Computed values

With optB86b-vdW, we obtain for monoclinic BiGaTeSe [Cm] (remark: doubtful: it includes the strain energy of another functional's geometry) a formation enthalpy of -0.28 eV atom⁻¹.
With PBEsol, we obtain for orthorhombic magnesium lutetium aluminum oxide MgLuAlO4 [Imma] (-1% strain applied along the [010] axis) a calculated smallest direct gap of 3.127 eV.
With PET-OMat-S (machine-learned potential), we obtain for cubic Zr-Au-Ga compound ZrAu2Ga [Fm-3m] an atomic volume of 18.6 Å3/atom.
With PBEsol, we obtain for tetragonal Ti-Ni-Al compound TiNiAl2 [P4/mmm] a formation enthalpy of -0.56 eV atom⁻¹.
With r2SCAN, we obtain for orthorhombic Ca-Mg-Rh compound Ca2MgRh2 [Immm] a formation enthalpy of -0.42 eV atom⁻¹.
With rVV10, we obtain for 2H-NbS2 [P63/mmc] a lowest q = 0 optical phonon frequency ν_opt (minus sign if imaginary) of 32.39 cm^-1.
With PBEsol, we obtain for orthorhombic ordered CsK1.5Na0.5H2Br [Amm2] a Debye temperature (elastic) of 124.9 K.
Calculations on orthorhombic lutetium sulfide Lu2S3 [Fddd] (lattice parameters set to Y2S3 values) with HSE06 yield a calculated smallest direct gap of 2.865 eV.
Calculations on tetragonal hafnium zirconium vanadium nitride HfZr2VN4 [I4/mmm] with r2SCAN (remark: not the ground state) yield a net magnetic moment μ of 0.25 μB/atom.
With r²SCAN+rVV10, we obtain for TiVSi2C4 [Pm] a calculated electronic band gap of 0.00 eV.
Measurements on unstrained CaO (Fm-3m) find a highest zone-centre phonon of 311 cm⁻¹. Calculations on hexagonal calcium oxide CaO [P63/mmc] (+1.5% biaxial (0001) strain at constant perpendicular cell length) with r2SCAN (remark: without LO-TO splitting) yield a maximum zone-center phonon frequency (no LO-TO splitting) of 521 cm^-1.
Calculations on half-Heusler SnPtZr (+3% strain applied along the [001] axis) with r2SCAN yield a theoretical density of 10.24 g/cm^3, an avg. NN distance r_NN of 2.774 angstrom, a shortest Zr–neighbor distance in the first coordination shell of 2.774 angstrom, a maximum first-shell Zr–neighbour separation r_max of 2.774 angstrom and an average lateral strain of -0.923 %.
Calculations on Al4NP3 [P3m1] with r2SCAN yield a hole effective mass (harmonic mean over directions) of 0.462 m₀.
With SG4, we obtain for trigonal Cd3BeS3Se [P3m1] (at p = 1 GPa) (remark: without LO-TO splitting) a maximum zone-center phonon frequency (no LO-TO splitting) of 538 cm^-1.
Calculations on Zn2Si [Fm-3m] (+2% biaxial strain in the (001) plane) with LDA (remark: without LO-TO splitting) yield a maximum zone-center phonon frequency (no LO-TO splitting) of 253 cm^-1.
With r2SCAN, we obtain for Sn5SSe2Te2 [R3m] (remark: doubtful: the gap is so narrow that the bands may be inverted) a m_e* of 0.16 m₀.
With SevenNet-0 (machine-learned potential), we obtain for tetragonal Ba-Mg-In compound BaMgIn3 [I-4m2] (remark: without LO-TO splitting) a maximum zone-center phonon frequency (no LO-TO splitting) of 166 cm^-1.
With MACE-MPA-0 (machine-learned potential), we obtain for tetragonal Al-La compound AlLa2 [P4/mmm] (remark: without LO-TO splitting) a maximum zone-center phonon frequency (no LO-TO splitting) of 205 cm^-1.
Calculations on tetragonal Nb-W compound Nb4W [I4/m] (biaxially strained by +0.75% in the (001) plane) with r2SCAN (remark: without LO-TO splitting) yield a maximum zone-center phonon frequency (no LO-TO splitting) of 218 cm^-1.
With r2SCAN, we obtain for tetragonal copper zinc lead sulfide Cu2ZnPbS4 [I-42m] a formation enthalpy of -0.49 eV atom⁻¹.
Calculations on monoclinic NaICl2 [C2/c] with r2SCAN yield a calculated electronic band gap of 1.98 eV.
Calculations on orthorhombic CdRb2I3Cl [Immm] with r2SCAN yield a theoretical density of 4.019 g/cm^3, an avg. NN distance r_NN of 3.085 angstrom, a cell length a of 5.314 angstrom, a lattice parameter b of 5.890 angstrom, a length of lattice vector c of 18.47 angstrom and a mean bond length between the Cd site and its 2 nearest neighbours of 2.657 angstrom.
Calculations on cubic Zr4CN3 [Pm-3m] with MACE-MPA-0 (machine-learned potential) yield a formation enthalpy of -1.58 eV atom⁻¹.
With r²SCAN+D3(BJ), we obtain for Li3Ga [Fm-3m] (at 3 GPa) an atomic volume of 14.0 Å3/atom.
Calculations on trigonal Ba3P2O2Se6 [P-3m1] with PET-OMat-S (machine-learned potential) yield an atomic volume of 29.0 Å3/atom.
Calculations on NiAs-type IrSn [P63/mmc] with HISS yield a mean density of states in a window of roughly ±0.2 eV centred on E_F of 0.292 states/eV per atom and an avg. Fermi velocity v_F of 9.366 10⁵ m/s.
Calculations on SrAl2 [P4/nmm] with r²SCAN+D3(BJ) yield a mean density of states in a window of roughly ±0.2 eV centred on E_F of 0.190 states/eV per atom.
Calculations on tetragonal Ta-Au-Pt-Ni compound TaAuPtNi [I-4m2] with r2SCAN yield a phonon-limited in-plane resistivity ρ_ab at room temperature of 43.25 micro-ohm cm, a phonon contribution to the c-axis resistivity at room temperature of 98.61 micro-ohm cm, an EPC constant λ of 0.540 and an electron mean free path at room temperature of 4.005 nm.
With PBEsol, we obtain for tetragonal MoCs2OF5 [I4mm] (biaxially strained by -1.2% in the (001) plane) an atomic volume of 20.6 Å3/atom.
Calculations on trigonal Sr2GeN2F2 [P-3m1] with TASK (remark: doubtful) yield a hole effective mass (harmonic mean over directions) of 4.563 m₀.
Calculations on orthorhombic tantalum titanium silicide TaTiSi4 [Amm2] with LAK yield a formation enthalpy of -0.30 eV atom⁻¹.
With r2SCAN, we obtain for orthorhombic Y-Ni-Sn compound YNi4Sn [Cmmm] a mean density of states in a window of roughly ±0.2 eV centred on E_F of 0.748 states/eV per atom.